Calculated properties

Formula	Space group	Case	Theory	Remark	Result	measured
TaPt2Ni	I-4m2	-	HISS+SOC	-	calculated band gap 0.00 eV	-
MnFe8Pd3	Pmmm, no. 47	-	PBEsol	-	net moment 2.19 μB/atom	-
Cu2SnSiP4	Ama2, no. 40	-	r2SCAN	-	volume 19.3 Å³/atom	-
Al5SiS4	I4/m, no. 87	pressurized to 8 GPa	LDA	-	volume 15.3 Å³/atom	-
lutetium oxide (Lu2O3)	Cmcm, no. 63	(010) plane strained biaxially by -3%	HSE06	-	calculated band gap 3.88 eV	unstrained Lu2O3 (Ia-3): band gap 5.5 eV
Ag2In2S3Te	C2, no. 5	-	PBEsol	-	energy of formation -0.36 eV/atom	-
CrPt4AuP	P4/mmm, no. 123	lattice fixed to that of CrPt4CoP	PBEsol	-	mean distance to the nearest neighbour 2.469 Å; mean distance from the Au site to its 12 nearest neighbours 2.729 Å	-
U2PtC2	I4/mmm, no. 139	-	LDA	-	net moment 0.42 μB/atom	-
C4Cl6Ge2O4Ru	P21/c	at 2 GPa	r²SCAN+D3(BJ)	-	volume 19.1 Å³/atom	C4Cl6Ge2O4Ru (P21/c) at ambient pressure: volume 22.58 Å³/atom (diffraction)
NiPtAg12	P-1	-	r2SCAN	-	calculated band gap 0.00 eV	-
Pb7STe6	C2/m	-	SevenNet-0 (machine-learned potential)	-	energy of formation -0.44 eV/atom	-
Fe2Pt3Pd7	C2/m	on the lattice of Fe2Pt3Ni7	r2SCAN	-	longitudinal speed of sound in a polycrystal 6.516 km/s; transverse speed of sound in a polycrystal 3.003 km/s; elastic Debye temperature 438.4 K	-
CaAl2Te4	I422	-	PBEsol	-	elastic constant C33 85.90 GPa; elastic constant C44 20.85 GPa; Poisson's ratio (Hill average) 0.275	-
LaZnGeI	R-3m, no. 166	-	LDA	doubtful: it includes the strain energy of another functional's geometry	energy of formation -0.97 eV/atom	-
BaScIrO6	P312, no. 149	-	MACE-MPA-0 (machine-learned potential)	without LO-TO splitting	top optical phonon 669 cm-1	-
Li2HgGeS2Se2	Fmm2, no. 42	-	DSH	-	calculated smallest direct gap 2.670 eV	-